Calculated properties

[SCAN+rVV10] tetragonal ordered Mg0.5Zn0.5Se [#122]: formation energy = -1.08 eV per atom
[MACE-MPA-0 (machine-learned potential)] orthorhombic ScZnRhO4 [#74]: volume = 11.8 Å³ per atom
[r²SCAN+rVV10+SOC] tetragonal PdIn2 [#140], biaxial ε∥ = +1.6%, (100) plane: density of states within about 0.2 eV of the Fermi level = 0.368 states/eV per atom
[DFT-LDA] scheelite-type CaMoO4 [I41/a], +1% uniaxial strain along [001]: volume = 12.4 Å³ per atom; vs observed: unstrained CaMoO4 (I41/a): volume 12.99 Å³/atom (298 K, diffraction)
[GGA-PBEsol] LaY3Fe4C4 [I4mm]: density of states within about 0.4 eV of the Fermi level = 0.856 states/eV per atom, shear modulus (Hill average) = 51.52 GPa, Young's modulus (Hill average) = 131.2 GPa, elastic constant C11 = 244.7 GPa, elastic constant C12 = 23.95 GPa, elastic constant C13 = 64.54 GPa
[HSE06+BSE] orthorhombic Ag2ScF5 [#71], at p = 1.5 GPa: binding energy of the lowest direct exciton = 1.363 eV
[DFT-LDA] rhombohedral GeSbS3 [#148]: computed band gap = 0.23 eV
[DFT-LDA] monoclinic ordered Zr0.5Ti0.5Te2 [#10], under uniaxial strain of -2% in the [001] direction (remark: doubtful): density of states within about 0.2 eV of the Fermi level = 0.382 states/eV per atom
[AM05] tetragonal Hf2Ti2C3 [#139]: density of states within about 0.2 eV of the Fermi level = 0.445 states/eV per atom
[HSE] tetragonal Cu2GaAsSe4 [#121]: computed band gap = 0.50 eV
[DFT-LDA] tetragonal YGe2NbO8 [#119]: formation energy = -2.65 eV per atom
[PET-OMat-S+D3(BJ) (machine-learned potential)] Mn2CoAl [F-43m], +3% biaxial strain in the (110) plane, other dimensions held: energy relative to the unstrained cell = 27.37 meV/atom, mean in-plane stress, positive in tension = 10.52 GPa